Simulation summary

rutile VO2, ↑↓↑↓ spin stacking of (101) planes / PBEsol / net moment: 0.0 μB per atom
2H-WS2, at a pressure of 0.5 GPa / GFN1-xTB (tight binding) / volume: 17 Å³ per atom [experiment: WS2 (P63/mmc) at ambient pressure: volume = 17.68 Å³/atom (diffraction)]
Mg7La [P4/mmm, tetragonal], (001) biaxial strain, ε = +2% / PBE+D4 / volume: 26 Å³ per atom
CrHfN2 [P4/mmm] / HSE06 / net moment: 0.7 μB per atom
Hf3NbO8 [Pm-3m, cubic], biaxially strained by +3% in the (001) plane, cell otherwise fixed / r2SCAN / mean distance to the nearest neighbour: 2.216 Å / shortest distance from Hf to its first shell of neighbours: 2.216 Å / longest distance from Hf to its first shell of neighbours: 2.220 Å
KIn2CSb [P4mm, tetragonal], (001) biaxial strain, ε = +1.5% / PBE / mean in-plane stress, positive in tension: 1.068 GPa
TaAsO [P21/c] / PBEsol / volume: 15 Å³ per atom
BiTaO4 [Cmmm, orthorhombic], initial space group Cmmm / GW (G0W0@PBE) / calculated band gap: 2.8 eV [experiment: BiTaO4 (P-1): band gap = 2.77 eV (powder, UV-visible diffuse reflectance)]